hexagonal NaSnBi in P63mc, hexagonal by HSE06 => average volume per atom 33.6 A^3/atom
cubic NaIn2CrF6 in Fm-3m, cubic by PBE => maximum local magnetic moment 2.38 Bohr magnetons, magnetization 0.22 T, energy by which FM order is favored over the best competing order 0.0 meV per magnetic atom
Tl4CdF6 in R-3 by HSEsol => average volume per atom 21.1 A^3/atom
cubic indium monoiodide in Fm-3m, cubic by r2SCAN => theoretical band gap 1.46 eV
Mn6Fe3Sb8 in C2 by r2SCAN => total magnetic moment per atom 1.73 Bohr magnetons per atom
BaAl2O4 in Ama2 by r2SCAN => average volume per atom 14.8 A^3/atom [observed: BaAl2O4 (P6322): volume 14.88 Å³/atom (diffraction)]
monoclinic europous sulfate in P21/m, monoclinic by r2SCAN => density 5.30 g/cm3, signed distance to the hull of all other phases (positive above) 35 meV per atom, cohesive energy Ec 5.07 eV per atom [observed: EuSO4 (BaSO4 type, Pnma): density 5.38 g/cm³ (X-ray diffraction)]
Ni3B4As4 in P-43m by PBE => total magnetic moment per atom 0.00 Bohr magnetons per atom
cubic Cs2NaAlF6 in Fm-3m, cubic by r2SCAN => density 4.49 g/cm3, signed distance to the hull of all other phases (positive above) 16 meV per atom, cohesive energy Ec 4.56 eV per atom
hexagonal Ti6SnBSb in P-6, hexagonal, spin-restricted by r2SCAN => density 5.95 g/cm3, cohesive energy Ec 4.99 eV per atom, Fermi-level density of states 0.504 per eV per atom
RbMgTaO4 in P21/m by HSE06 => theoretical band gap 4.93 eV
tetragonal copper disulphide in P42/mnm, tetragonal by r2SCAN => theoretical smallest direct band-gap energy Eg,dir 0.51 eV